{"compound": "Cu2Ge4TiV", "space_group": "P4mm", "method": "PBEsol", "remark": "without LO-TO splitting", "highest zone-center phonon [cm-1]": 281}
{"compound": "Cd2Te3Zn", "space_group": "P3m1", "method": "PBEsol", "remark": "without LO-TO splitting", "highest zone-center phonon [cm-1]": 180}
{"compound": "CdMoO8SrW", "space_group": "I-4", "method": "r2SCAN", "remark": "without LO-TO splitting", "highest zone-center phonon [cm-1]": 913}
{"compound": "HfNb8", "space_group": "I4/mmm", "method": "r2SCAN", "remark": "without LO-TO splitting", "highest zone-center phonon [cm-1]": 218}
{"compound": "CuV3", "space_group": "Cmmm", "method": "PET-OMAD-S (machine-learned potential)", "remark": "without LO-TO splitting", "highest zone-center phonon [cm-1]": 279}
{"compound": "AlIn5P6", "space_group": "P3m1", "system": "keeping the In5AlAs6 lattice", "method": "PBEsol", "remark": "without LO-TO splitting", "highest zone-center phonon [cm-1]": 379}
{"compound": "Ga2S3TeTl2", "space_group": "P3m1", "system": "at 1.5 GPa", "method": "LDA", "remark": "without LO-TO splitting", "highest zone-center phonon [cm-1]": 286}
{"compound": "AsLa2Ni2Si", "space_group": "P-6m2", "method": "HSE06", "remark": "without LO-TO splitting", "highest zone-center phonon [cm-1]": 285}
{"compound": "AsNS2F6", "space_group": "C2/m", "method": "r2SCAN+D3(BJ)", "remark": "without LO-TO splitting", "highest zone-center phonon [cm-1]": 1553}
{"compound": "indium orthovanadate", "space_group": "I4_1/a", "method": "r2SCAN", "remark": "without LO-TO splitting", "highest zone-center phonon [cm-1]": 833, "expt.": "InVO4 (Cmcm): highest zone-centre phonon = 918 cm⁻¹ (Raman)"}
{"compound": "Sr2Zn2In2Cd3Ga", "space_group": "C2", "method": "r2SCAN", "remark": "without LO-TO splitting", "highest zone-center phonon [cm-1]": 188}
{"compound": "K2PtS2", "space_group": "Cmc2_1", "system": "at 1 GPa", "method": "r2SCAN", "remark": "without LO-TO splitting", "highest zone-center phonon [cm-1]": 357}
{"compound": "Ag2BaSi2", "space_group": "I4/mmm", "system": "keeping the BaAg2Ge2 lattice", "method": "rev-vdW-DF2", "remark": "without LO-TO splitting", "highest zone-center phonon [cm-1]": 296}
{"compound": "hcp Ru", "space_group": "P63/mmc", "system": "-2% uniaxial strain along [1-100]", "method": "PET-MAD-S 1.6 (machine-learned potential)", "remark": "without LO-TO splitting", "highest zone-center phonon [cm-1]": 225}
{"compound": "B82-Zr2Al", "space_group": "P63/mmc", "method": "r2SCAN", "remark": "without LO-TO splitting", "highest zone-center phonon [cm-1]": 302}
{"compound": "Al2Se5", "space_group": "I4/m", "system": "-0.5% biaxial strain in the (001) plane", "method": "PBEsol+D3(BJ)-ATM", "remark": "without LO-TO splitting", "highest zone-center phonon [cm-1]": 405}
{"compound": "Hg8S3Se5", "space_group": "R3m", "method": "PET-OMat-S+D3(BJ) (machine-learned potential)", "remark": "without LO-TO splitting", "highest zone-center phonon [cm-1]": 262}
{"compound": "YAu", "space_group": "Cmcm", "system": "on the lattice of YPd", "method": "PBEsol", "remark": "without LO-TO splitting", "highest zone-center phonon [cm-1]": 190}
{"compound": "BiLaNa2S3Te", "space_group": "Pm", "system": "uniaxially strained by -0.5% along [001]", "method": "r2SCAN", "remark": "without LO-TO splitting", "highest zone-center phonon [cm-1]": 249}
{"compound": "Bi2LaY", "space_group": "R-3m", "system": "+1% (10-10) biaxial strain, out-of-plane dimension fixed", "method": "PBEsol", "remark": "without LO-TO splitting", "highest zone-center phonon [cm-1]": 153}
{"compound": "D019 Co3W", "system": "uniaxially strained by -3% along [0001], zero transverse strain", "method": "PET-OMat-S (machine-learned potential)", "remark": "without LO-TO splitting", "highest zone-center phonon [cm-1]": 343}
{"compound": "AgO3Se", "space_group": "P2_1/m", "method": "r2SCAN", "remark": "without LO-TO splitting", "highest zone-center phonon [cm-1]": 815}
{"compound": "Au2Ge2Y", "space_group": "I4/mmm", "system": "at 9 GPa", "method": "PET-OMat-S (machine-learned potential)", "remark": "without LO-TO splitting", "highest zone-center phonon [cm-1]": 319}
{"compound": "Ga4AsBi3", "space_group": "P-43m", "method": "r2SCAN", "remark": "without LO-TO splitting", "highest zone-center phonon [cm-1]": 213}